Simulation summary

RuNb7Si8O32 in I-42m by r²SCAN => V/N 10.7 Å^3/atom
neodymium cobalt silicide (NdCoSi) in P4/nmm by r²SCAN => V/N 19.1 Å^3/atom
Y3RhGa3 in Cmcm by r²SCAN => V/N 21.5 Å^3/atom
NaCu₂Al₃ intermetallic in P6/mmm by r²SCAN => V/N 16.8 Å^3/atom
ordered Cd₀.₂Zn₀.₈O in Cmc2₁ by r²SCAN => V/N 12.6 Å^3/atom
ordered MgSn₀.₅Ge₀.₅P₂ in I-4 by r2SCANh => V/N 23.4 Å^3/atom
barium copper zirconium oxide (Ba₇Cu₂₄ZrO₃₂) in P1 by PBEsol => V/N 14.2 Å^3/atom
Ti2AlN in P63/mmc by OFR2 => V/N 12.9 Å^3/atom
barium gold selenide (BaAu₂Se₂) in I4₁/amd by r²SCAN => V/N 29.9 Å^3/atom
tantalum molybdenum oxide (Ta₂MoO₆) in P-31m by r2SCAN+U => V/N 11.9 Å^3/atom
chromium titanium sulfide (CrTi₃S₈) in R-3m by r2SCAN+rVV10 => V/N 19.4 Å^3/atom
Zr₆FeBi₂ intermetallic in P-62m by LDA => V/N 20.9 Å^3/atom
Pb2WO5 in C2/m by r2SCAN+rVV10 => V/N 17.0 Å^3/atom
Pb₂TeO₅ in C2/c by r²SCAN => V/N 14.8 Å^3/atom [measured: volume 14.66 Å³/atom (diffraction)]
bismuth molybdenum oxide (Bi₁₀Mo₃O₂₄) in C2 by r²SCAN => V/N 15.8 Å^3/atom
scandium palladium boride (ScPd₁₂B₆) in Cmc2₁ by r²SCAN => V/N 13.2 Å^3/atom
Tb2CrSbO7 in Imma by r2SCAN+U => V/N 12.1 Å^3/atom
calcium silver magnesium fluoride (CaAg₂₄Mg₇F₄₈) in P-1 by r²SCAN => V/N 13.4 Å^3/atom
SrIrP in P213 by r²SCAN => V/N 21.2 Å^3/atom
ordered BiAl₂Te₀.₁₂₅Se₃.₈₇₅ in P1 by HSEsol => V/N 26.9 Å^3/atom
titanium nickel phosphide (TiNiP) in Pnma by OFR2 => V/N 12.2 Å^3/atom
NaFe(SeO₃)₂ in Pna2₁ by r2SCAN+U => V/N 13.8 Å^3/atom
sodium hafnium selenide (Na₄HfSe₄) in P4₂/nmc by r2SCAN+rVV10 => V/N 26.8 Å^3/atom
CaGeSe₂ in P4/mmm, no spin by r2SCAN+rVV10 => V/N 24.0 Å^3/atom
lutetium beryllium germanide (LuBeGe) in P-6m2 by r2SCAN+rVV10 => V/N 16.6 Å^3/atom
YZn₃Ga intermetallic in I4mm by r2SCAN+rVV10 => V/N 17.6 Å^3/atom
zirconium copper oxide (Zr₄CuO₂) in Cmcm by PBEsol => V/N 14.8 Å^3/atom
PtB in R-3m by PBEsol => V/N 11.4 Å^3/atom [measured: PtB (P63/mmc): volume 9.91 Å³/atom (diffraction)]
ZrFe₁₅Pt₄₀ intermetallic in P1 by r²SCAN => V/N 14.8 Å^3/atom
La₃Mg₅ intermetallic in Cmmm by r²SCAN => V/N 29.7 Å^3/atom
GaZr3Te3 in P21/m by r²SCAN => V/N 26.4 Å^3/atom
BaPtSi3 in I4mm by r²SCAN => V/N 19.7 Å^3/atom